Relaxed structures from a DFT study of Cr on W's site in WSe2 (P63/mmc)

They can include metastable forms and reference structures, such as a clean host or a free molecule. Learned potentials proposed many of the starting structures, and made any amorphous part.

A periodic cell (CrSe36W17), relaxed in DD-RSH-CAM:
54
Lattice="9.9001 0 0 4.95 8.5737 0 0 0 13.1509" pbc="T T T"
Se 4.966 0.95 1.618
Se 3.303 3.814 1.643
Se 6.617 3.819 1.639
Se 4.964 6.678 1.639
Se 8.276 6.686 1.611
Se 11.555 6.686 1.617
Se 1.652 0.958 1.662
Se 8.283 0.971 1.668
Se 9.906 3.816 1.659
W 3.339 1.893 3.287
W 6.577 1.904 3.287
Cr 9.917 1.917 3.287
W 4.957 4.764 3.287
W 8.25 4.811 3.287
W 11.56 4.804 3.287
W 6.64 7.594 3.287
W 9.912 7.628 3.287
W 13.188 7.598 3.287
Se 1.653 0.957 4.913
Se 8.284 0.97 4.907
Se 3.304 3.813 4.931
Se 6.617 3.818 4.935
Se 9.906 3.814 4.914
Se 4.965 6.677 4.935
Se 4.967 0.95 4.956
Se 8.277 6.685 4.963
Se 11.555 6.685 4.957
Se 3.311 1.911 8.208
Se 6.612 1.912 8.208
Se 9.912 1.912 8.209
Se 4.961 4.77 8.209
Se 8.262 4.769 8.209
Se 11.561 4.769 8.208
Se 6.611 7.628 8.209
Se 9.912 7.628 8.211
Se 13.212 7.629 8.208
W 1.666 0.964 9.863
W 4.967 0.966 9.863
W 8.268 0.965 9.863
W 3.316 3.822 9.863
W 6.617 3.822 9.862
W 9.917 3.822 9.863
W 4.967 6.681 9.863
W 8.266 6.679 9.863
W 11.568 6.679 9.862
Se 3.311 1.911 11.517
Se 6.613 1.912 11.517
Se 9.912 1.912 11.516
Se 4.962 4.769 11.516
Se 8.262 4.769 11.516
Se 11.561 4.769 11.517
Se 6.612 7.628 11.517
Se 9.912 7.628 11.514
Se 13.212 7.628 11.517
